Calculated properties

Calculations on ordered Zn₀.₅Hg₀.₅Te (P3m1, No. 156) with M08-SO yield a calculated band gap of 2.15 eV.
Calculations on In2GaAlP2As2 (Cm) with LDA yield a calculated band gap of 0.55 eV.
When Li2O (Fm-3m) is measured, the optical gap is 6.6 eV (optical absorption). With LDA, we obtain for Li₂O (Fm3̄m, No. 225) a calculated band gap of 4.92 eV.
With AM05, we obtain for Ba₂LaRuO₆ (P1̄, No. 2) (4 GPa) (remark: not the ground state) a calculated band gap of 0.00 eV.
With PBEsol, we obtain for Pb₂HgS₂Se (P1, No. 1) (remark: doubtful: the gap is so narrow that the bands may be crossed or inverted) a calculated band gap of 0.04 eV.
Calculations on AgAu₅Cd₂ (I4/mmm, No. 139) with SOGGA yield a calculated band gap of 0.00 eV.
Calculations on ScLiSSe (R3m, No. 160) with HSE06 yield a calculated band gap of 2.45 eV.
Experiment gives unstrained RuAl2 (Fddd) a band gap of 0.3 eV (polycrystal, 95% dense, Arrhenius fit of resistivity above 500 K). With r²SCAN, we obtain for RuAl₂ (I4/mmm, No. 139) (ε_[110] = -2.25%, uniaxial) a calculated band gap of 0.00 eV.
As measured, unstrained Ta2Si (I4/mcm) has a band gap of 0 eV (metallic, no gap). With WC, we obtain for Ta₂Si (I4/mcm, No. 140) ((110) biaxial strain, ε = +1.2%) a calculated band gap of 0.00 eV.
With optB86b-vdW, we obtain for Hf₃C₂N (P3̄m1, No. 164) a calculated band gap of 0.00 eV.
With rev-vdW-DF2, we obtain for ScRhPtSn (I4̄m2, No. 119) a calculated band gap of 0.00 eV.
With HSE06, we obtain for WTaN₂ (P3m1, No. 156) (keeping the WMoN₂ lattice) a calculated band gap of 0.00 eV.